{"formula": "Rh₈Cu", "sg": "#139", "xc": "PET-OMat-S (machine-learned potential)", "remark": "without LO-TO splitting", "maximum zone-center phonon frequency (no LO-TO splitting) [cm^-1]": 213}
{"formula": "Au₅PS₄Cl₂", "sg": "#8", "xc": "GGA-PBEsol", "formation enthalpy [eV per atom]": -0.06}
{"formula": "Lu₂Ni₈ZnAu", "sg": "#115", "xc": "PET-OMat-S (machine-learned potential)", "elastic stiffness c44 [GPa]": 72.03, "ν_VRH": 0.310, "polycrystalline longitudinal elastic wave velocity vl [km/s]": 4.588, "transverse elastic wave velocity in the polycrystal [km/s]": 2.407, "elastic Debye temperature θD [K]": 336.6}
{"formula": "HfZrPtCo", "sg": "#216", "xc": "GGA-PBEsol", "remark": "without LO-TO splitting", "maximum zone-center phonon frequency (no LO-TO splitting) [cm^-1]": 184}
{"formula": "FeCo₄Pd", "sg": "#191", "xc": "HSE", "magnetic moment per atom [Bohr magnetons per atom]": 1.86}
{"formula": "AsSeF", "sg": "P21", "xc": "r2SCAN+D3(BJ)", "formation enthalpy [eV per atom]": -1.00}
{"formula": "Pb3HgTe4", "sg": "P-43m", "xc": "MVS", "me* [m_0]": 0.23}
{"formula": "RbLi2BrCl2", "sg": "Immm", "case": "+0.8% uniaxial strain along [010]", "xc": "HSE", "maximum first-shell Rb–neighbour separation r_max [Å]": 3.471}
{"formula": "UCo₂In", "sg": "#225", "xc": "MS0", "remark": "doubtful", "formation enthalpy [eV per atom]": -0.07}
{"formula": "K₆Fe₂O₅", "sg": "#8", "xc": "GGA-PBEsol", "maximum local spin moment [μ_B]": 2.886}
{"formula": "NbV₃O₈", "sg": "#10", "xc": "PET-OMat-S (machine-learned potential)", "bulk modulus B0 [GPa]": 190}
{"formula": "Nb₅Mo₄", "sg": "#164", "xc": "HSE", "calculated band gap [eV]": 0.00}
{"formula": "Li₂ScGaSe₂Te₂", "sg": "#1", "xc": "AM05", "remark": "doubtful", "me* [m_0]": 0.77}
{"formula": "NbWSe₅", "sg": "#11", "case": "+0.8% biaxial strain in the (100) plane", "xc": "rev-vdW-DF2", "mean atomic volume [Å3/atom]": 21.9}
{"formula": "Ti₂Fe₂Ir₂SnAl", "sg": "#115", "case": "-1% uniaxial strain along [110]", "xc": "HSE", "mean atomic volume [Å3/atom]": 14.0}
{"formula": "Mg₂BeZn₂Te₅", "sg": "#119", "xc": "PET-MAD-S 1.6 (machine-learned potential)", "bulk modulus B0 [GPa]": 43}
{"formula": "Y₂Zr₂S₇", "sg": "#12", "xc": "HSE", "formation enthalpy [eV per atom]": -1.86}
{"formula": "InS", "sg": "#58", "case": "+1.5% shear strain between [010] and [001]", "xc": "HSE", "calculated band gap [eV]": 2.22, "experiment": "unstrained InS (orthorhombic, Pnnm): band gap = 2.11 eV (single crystal, 10 K, optical absorption)"}
{"formula": "C2H18ZnN2O12S2", "sg": "P-1", "case": "at 1 GPa", "xc": "DD-RSH-CAM+SOC", "calculated band gap [eV]": 10.44}
{"formula": "LiMnAs", "sg": "#129", "xc": "MACE-MPA-0 (machine-learned potential)", "remark": "not the ground state", "formation enthalpy [eV per atom]": -0.34}
{"formula": "Pt₅Ni₄Ag", "sg": "#123", "xc": "r2SCAN+rVV10", "mean density of states in a window of roughly ±0.2 eV centred on EF [states/eV per atom]": 0.846, "spin polarization around the Fermi energy [%]": -55.36, "maximum local spin moment [μ_B]": 0.963}
{"formula": "LaRuGeSi", "sg": "#11", "xc": "MACE-MPA-0 (machine-learned potential)", "lowest zone-center optical phonon frequency (negative if imaginary) [cm^-1]": 63.89}
{"formula": "Au₂NiSn", "sg": "#123", "xc": "WC", "remark": "doubtful", "Fermi velocity averaged over the Fermi surface [10⁵ m/s]": 5.862}
{"formula": "TaMo₂", "sg": "#227", "xc": "MACE-MPA-0 (machine-learned potential)", "polycrystalline longitudinal elastic wave velocity vl [km/s]": 4.986, "transverse elastic wave velocity in the polycrystal [km/s]": 2.232, "elastic Debye temperature θD [K]": 293.3}